Computed values

Formula, Space group, Case, Theory, Remark, Volume [Å3/atom], observed
PtMoW2, "P4/mmm, tetragonal", -, LDA, -, 15.0, -
Ni2TiSi2, "I4/mmm, tetragonal", -, PBEsol, -, 12.6, -
PdNiIn3, P3m1, -, PBEsol, -, 18.5, -
InN, F-43m, -2.4% biaxial strain in the (001) plane, LDA, -, 14.7, unstrained InN (P63mc): volume = 15.39 Å³/atom (diffraction)
CoCs2F6, "Fm-3m, cubic", -, HSE06, "doubtful: the run may have ended in a false, metastable or unconverged electronic or spin state", 21.0, volume = 19.68 Å³/atom (diffraction)
ordered Cd0.5Zn0.5S0.5Se0.5, "Pmm2, orthorhombic", -, PBEsol, -, 23.4, -
GeSi2, "I-4m2, tetragonal", -, r2SCAN, -, 20.9, -
ZnMg2O3, "I4/mmm, tetragonal", uniaxial strain ∥ [110]: -2.4%, AM05, -, 9.5, -
MoTa4, "P-1, triclinic", -, HSE06, -, 17.6, -
PtRuMoTi, "Pmmm, orthorhombic", -, OFR2, -, 14.7, -
HgCs2Se, "Fm-3m, cubic", -, HSE06, -, 41.4, -
AlW6Ge, "Pm-3, cubic", -, r2SCAN, -, 15.3, -
FeScO3, "Amm2, orthorhombic", -, TM, not the ground state, 12.8, -
Ti2Pt2PbSi, P-4m2, -, LAK, -, 19.3, -
CrTi2, "Cmcm, orthorhombic", uniaxial strain ∥ [010]: +2.4%, PET-MAD-S 1.6 (machine-learned potential), -, 15.2, -
InAl3P2As2, Amm2, -, LDA, -, 22.3, -
BiAcNa2Se4, "P2/m, monoclinic", -, PBEsol, -, 28.0, -
B2AsP, "Cm, monoclinic", -, LDA, -, 12.3, -
Ag3Cu2Mg3, "P-62m, hexagonal", -, PBEsol, -, 16.3, -
BSi2As, I-42d, -0.5% biaxial strain in the (100) plane, PBEsol, -, 16.0, -
Al2PdLi, "Fm-3m, cubic", -, r2SCAN, -, 13.9, volume = 13.81 Å³/atom (diffraction)
GaZn3, "P-1, triclinic", -, PET-OMat-S (machine-learned potential), -, 16.3, -
InAu2Y3, "P4/mmm, tetragonal", -, HSE06, -, 24.4, -
Ag2CuCoBa4N2, "I4/mmm, tetragonal", -, r2SCAN, -, 24.3, -